Cd4S3Se (#115), neutral Se-site vacancy, 32-atom simulation cell | HSE06 | calculated largest spacing between adjacent energy levels near the Fermi level: 1.993 eV | calculated HOMO-LUMO gap: 1.993 eV
Ga8PAs7 (Fmm2), Te substituting for As (site 1 of 3), 1 in 21 | SCAN+rVV10 | calculated largest spacing between adjacent energy levels near the Fermi level: 0.707 eV | calculated HOMO-LUMO gap: 0.000 eV
MgCu2SnTe4 (magnesium copper tin telluride) (#121) | mTASK | calculated largest spacing between adjacent energy levels near the Fermi level: 1.040 eV | calculated HOMO-LUMO gap: 0.663 eV
YSc3In2N6 (yttrium scandium indium nitride) (#5) | BLYP | calculated largest spacing between adjacent energy levels near the Fermi level: 1.566 eV | calculated HOMO-LUMO gap: 1.566 eV
La6IrO12 (lanthanum iridium oxide) (#148), neutral O-site vacancy (next to 4 La), 38-atom simulation cell | r2SCAN | calculated largest spacing between adjacent energy levels near the Fermi level: 1.449 eV | calculated HOMO-LUMO gap: 0.497 eV
InGaAlSb3 (indium gallium aluminum antimonide) (#3) | MS1 | calculated largest spacing between adjacent energy levels near the Fermi level: 0.449 eV | calculated HOMO-LUMO gap: 0.449 eV
wolframite-type MgWO4 (P2/c), P substituting for O (next to 1 W), 1 in 16 | r2SCAN (remark: doubtful) | calculated largest spacing between adjacent energy levels near the Fermi level: 0.968 eV; vs observed: MgWO4 (P2/c): optical gap 4.17 eV (at an unstated temperature, by ultraviolet–visible spectroscopy, on a sample made by solid-state reaction)
K2AcLaS4 (potassium actinium lanthanum sulfide) (#10), La-site Ba, 1/4 substitution | r2SCAN (remark: doubtful: the moment doesn't fit the electron count, so bands are partly filled on this k-mesh) | calculated largest spacing between adjacent energy levels near the Fermi level: 3.182 eV | calculated HOMO-LUMO gap: 0.000 eV
Pb4Sn2Se3Te3 (#1), neutral Se-site vacancy (site 1 of 3), 24-atom simulation cell | M06-SX | calculated largest spacing between adjacent energy levels near the Fermi level: 0.258 eV | calculated HOMO-LUMO gap: 0.258 eV
ZnMoO4 (P2/c) | DD-RSH-CAM | calculated largest spacing between adjacent energy levels near the Fermi level: 4.427 eV | calculated HOMO-LUMO gap: 4.427 eV; vs observed: band gap 3.22 eV (wolframite)
Pb4S2SeTe (#166), neutral S antisite on the Se site, 32-atom simulation cell | HSE06 | calculated largest spacing between adjacent energy levels near the Fermi level: 0.942 eV | calculated HOMO-LUMO gap: 0.942 eV
Rb3NaMo2O8 (P-3m1), Ta substituting for Mo, 1 in 6 | TM | calculated largest spacing between adjacent energy levels near the Fermi level: 4.446 eV | calculated HOMO-LUMO gap: 0.000 eV; vs observed: undoped Rb3NaMo2O8 (P-3m1): optical gap 4.84 eV (UV-vis-NIR diffuse reflectance edge)
TiRuAl2 (F-43m), neutral Ti-on-Ru antisite, 32-atom cell | HSE06 (remark: doubtful: the moment doesn't fit the electron count, so bands are partly filled on this k-mesh) | calculated largest spacing between adjacent energy levels near the Fermi level: 0.347 eV | calculated HOMO-LUMO gap: 0.000 eV | net magnetic moment of the simulation cell (spin only): 3.5 μB | maximum site-projected spin moment: 1.278 μB
Sr2OsO6 (strontium osmium oxide) (#147) | PBEsol0 | calculated largest spacing between adjacent energy levels near the Fermi level: 2.523 eV | calculated HOMO-LUMO gap: 2.523 eV
Sr3CaO4 (strontium calcium oxide) (#65) | DSH | calculated largest spacing between adjacent energy levels near the Fermi level: 6.472 eV | calculated HOMO-LUMO gap: 6.472 eV
ZrCuSiAs-type LaZnAsO, As-site Sb, Sb doping level: 25% | HSE06 | calculated largest spacing between adjacent energy levels near the Fermi level: 1.151 eV | calculated HOMO-LUMO gap: 1.151 eV; vs observed: undoped LaZnAsO (tetragonal ZrCuSiAs-type, P4/nmm): band gap 1.5 eV (quoted from earlier work)